When Ba3In2O6 (I4/mmm) (-1% [110] uniaxial strain) is calculated with r2SCAN50, the calculated energy gap is 5.17 eV. As measured, unstrained Ba3In2O6 (tetragonal, I4/mmm) has a band gap of 2.8 eV (powder).
When ScMnNiPt (F-43m) is calculated with PBEsol+DMFT, the calculated energy gap is 0.00 eV.